Calculated properties

| crystal | symmetry | functional | remark | volume [Å³ per atom] | measured |
|---|---|---|---|---|---|
| alpha′-Ga$_2$S$_3$ | Cc | PBEsol | - | 21.3 | volume 21.34 Å³/atom (294 K, diffraction) |
| BiO(IO3) | Pca21 | PBE | - | 15.6 | volume 14.96 Å³/atom (296 K, diffraction) |
| inverse Heusler Fe$_2$CoGa | - | B3LYP | - | 12.7 | Fe2CoGa (Fm-3m): volume 11.99 Å³/atom (diffraction) |
| antifluorite Na$_2$S | - | RPBE | - | 24.8 | volume 23.39 Å³/atom (diffraction) |
| kagome Fe$_3$Sn$_2$ | - | optB88-vdW | - | 16.2 | - |
| YNiGe$_3$ | Cmmm | rev-vdW-DF2 | - | 17.9 | - |
| NaYbS2 | R-3m | optB88-vdW | - | 22.1 | volume 22.07 Å³/atom (diffraction) |
| spinel ZnCr$_2$Se$_4$ | - | optB88-vdW | - | 21.2 | - |
| La4InSbS9 | P41212 | r²SCAN | - | 25.4 | volume 24.90 Å³/atom (293 K, diffraction) |
| hcp Dy | P6$_3$/mmc | BEEF-vdW | - | 31.8 | volume 31.52 Å³/atom (diffraction) |
| Bi$_7$O$_5$F$_{11}$ | C2 | optB86b-vdW | - | 14.9 | volume 14.85 Å³/atom (293 K, diffraction) |
| Sb2O3 | Fd-3m | optB88-vdW | - | 17.6 | volume 17.34 Å³/atom (diffraction) |
| CsSc(SeO$_3$)$_2$ | Pnma | optB88-vdW | - | 17.1 | volume 17.12 Å³/atom (298 K, diffraction) |
| Tl$_2$CeP$_2$S$_7$ | P2$_1$/c | r2SCANh | - | 26.4 | volume 25.06 Å³/atom (175 K, diffraction) |
| Pb2NbO2(SeO3)2Cl | P21 | AM05 | - | 17.1 | volume 16.40 Å³/atom (293 K, diffraction) |
| IrSi3 | P63mc | rVV10 | - | 16.4 | volume 13.57 Å³/atom (diffraction) |
| pyrite-type NiS$_2$ | - | PBE+U | - | 16.5 | volume 15.32 Å³/atom (295 K, diffraction) |
| KOs2O6 | Fd-3m | revPBE | - | 14.9 | volume 14.25 Å³/atom (diffraction) |
| L21 Cu$_2$NiSn | - | vdW-DF-cx | - | 13.5 | volume 13.26 Å³/atom (diffraction) |
| rock salt ZrC | - | rVV10 | - | 13.3 | volume 12.98 Å³/atom (298 K, diffraction) |
| CsCl-type YCu | - | HSEsol | - | 20.5 | - |
| spinel CdCr$_2$S$_4$ | Fd$\bar{3}$m | PBE+D3 | D3 may have made this false | 18.8 | volume 19.05 Å³/atom (diffraction) |
| ZrSe3 | P21/m | r2SCAN+D3 | - | 24.0 | volume 23.89 Å³/atom (diffraction) |
| CsCl-type CsAu | Pm-3m | revPBE | - | 47.3 | volume 38.60 Å³/atom (293 K, diffraction) |
| orthorhombic GeS | Pnma | BLYP | it relaxed far from the starting structure | 51.0 | volume 20.48 Å³/atom (diffraction) |
| Re3B | Cmcm | HSE06+D3 | - | 11.9 | volume 12.21 Å³/atom (diffraction) |
| B11 TiAg | - | r2SCANh | - | 17.1 | TiAg (P4/mmm): volume 17.17 Å³/atom (diffraction) |
| C15 LuRh$_2$ | Fd$\bar{3}$m | BEEF-vdW | - | 17.7 | volume 16.58 Å³/atom (diffraction) |
| cubic SrTiO3 | Pm-3m | BLYP | - | 12.5 | volume 11.85 Å³/atom (diffraction) |
| rutile SnO2 | P42/mnm | BLYP | - | 13.0 | volume 11.92 Å³/atom (diffraction) |
| Tl$_3$CuNb$_2$Se$_{12}$ | P2$_1$/c | r2SCAN+rVV10 | - | 26.4 | volume 26.09 Å³/atom (175 K, diffraction) |
| L12 PdCu$_3$ | - | PBE0 | - | 12.8 | volume 12.56 Å³/atom (diffraction) |